compound & space group & method & remark & bulk modulus [GPa] & measured \\
\hline
EuF2 & Fm-3m & r²SCAN & - & 77 & bulk modulus = 64.4 GPa (fluorite, 300 K, adiabatic, ultrasonic pulse) \\
chalcopyrite CuGaTe$_2$ & I$\bar{4}$2d & r2SCANh & - & 55 & bulk modulus = 44 GPa (chalcopyrite) \\
Li$_2$B$_4$O$_7$ & I4$_1$cd & RPBE, Reuss's bound, as under hydrostatic pressure & it relaxed far from the starting structure & 38 & - \\
wurtzite ZnS & P6$_3$mc & revTPSS & - & 72 & bulk modulus = 76.4 GPa (single crystal) \\